Calculated properties

[PET-OMAD-S (machine-learned potential)] Hf2TaC3 (hafnium tantalum carbide) (space group I4/mmm): lowest zone-centre optic mode frequency (negative when imaginary) = 128.2 cm^-1
[SevenNet-l3i5 (machine-learned potential)] La2MgO2 (lanthanum magnesium oxide) (space group I4/mmm): lowest zone-centre optic mode frequency (negative when imaginary) = 100.1 cm^-1
[PET-OMat-S (machine-learned potential)] CoAu (space group P4/nmm): mean atomic volume = 14.5 Å³/atom
[MACE-MPA-0 (machine-learned potential)] WGaAl2 (space group I4/mmm): enthalpy of formation = -0.11 eV per atom
[r2SCAN+rVV10] Zr8Ni3Ge (space group P422), on the lattice of Zr8Si3Ge: N(E) within ~0.4 eV of EF = 1.207 states/eV per atom
[optB88-vdW] BaCuSn3 (space group I4mm), -1% biaxial strain in the (100) plane: computed band gap = 0.00 eV
[DD-r2SCANH] HfSi2GeO8 (space group Cmm2), pressurized to 3 GPa: computed band gap = 6.02 eV
[r²SCAN] Ru3CuSi2 (space group P4/mmm): enthalpy of formation = -0.36 eV per atom
[OFR2] Hf3TiGa4Sb4 (hafnium titanium gallium antimonide) (space group I4mm): enthalpy of formation = -0.36 eV per atom
[M05-2X] Cd2YSbO6 (space group R3), on the lattice of Cd2YBiO6: computed band gap = 6.54 eV
[HSE] Hf2Si (hafnium silicide) (space group I4/mcm), +1% uniaxial deformation along [110]: mean atomic volume = 18.8 Å³/atom
[PBEsol+D3(BJ)] PbCl4 (lead chloride) (space group I-42m), pressurized to 6 GPa: mean atomic volume = 22.3 Å³/atom [experimental value: PbCl4 (C2/c) at ambient pressure: volume 30.40 Å³/atom (150 K, diffraction)]
[HSE] Nb2VS3 (niobium vanadium sulfide) (space group R32) (remark: doubtful: it includes the strain energy of another functional's geometry): mixing energy relative to NbS and VS in the P-6m2 structure = 26.54 meV per atom
[r2SCAN-L] PdNiSi2 (palladium nickel silicide) (space group Pmc21): N(E) within ~0.2 eV of EF = 0.262 states/eV per atom
[GGA-PBEsol] Mg3RhAl3Si2 (magnesium rhodium aluminum silicide) (space group P-62m): bulk modulus K = 90 GPa
[r2SCAN0] Sb2S3 (space group Pmn21): computed band gap = 2.90 eV [experimental value: Sb2S3 (Pnma): band gap 1.78 eV (298 K, direct)]